Simulation summary

Within HSE06, monoclinic Ba(N3)2 (barium azide) (P21/m) is found to have a calculated direct gap Eg^dir of 5.10 eV.
Within r2SCAN, orthorhombic NiCoTa (Imma) (without spin polarization) is found to have a V/N of 12.5 Å^3/atom.
Experimentally, CdTe (F-43m) has a volume of 34.01 Å³/atom (diffraction). Within r²SCAN+rVV10, rock-salt cadmium telluride is found to have a V/N of 27.6 Å^3/atom.
When CaSO4 (CaSO4 II (anhydrite), Cmcm) is measured, the density is 2.96 g/cm³. When CaSO4 (Cmcm) is measured, the cohesive energy is 2887.8 kJ/mol (298 K, enthalpy of atomisation at 298.15 K). CaSO4 (P42nm) was studied in r2SCAN, where its D_calc equals 2.35 g cm⁻³, its formation energy with respect to competing phases equals 218 meV atom⁻¹ and its atomization energy per atom equals 4.91 eV per atom.
monoclinic HgHo3 (Pm) was studied in r2SCAN (remark: 4f moments left out), where its maximum atomic magnetic moment μ_max equals 0.13 μB, its magnetization equals 0.03 T, its magnitude of the spin polarization at the Fermi level equals 7 % and its energy advantage of parallel spin alignment over the best alternative arrangement equals 5 meV per magnetic atom.
3R-MoSeS (R3m) was studied in r²SCAN+D4, where its formation energy equals -0.87 eV per atom.
Within r²SCAN+U, Pb2ZrVO6 (I4mm) is found to have a formation energy of -2.42 eV per atom.
tetragonal Ge2SiO6 (P42/mnm) was studied in HSE06, where its calculated VBM–CBM gap equals 4.81 eV.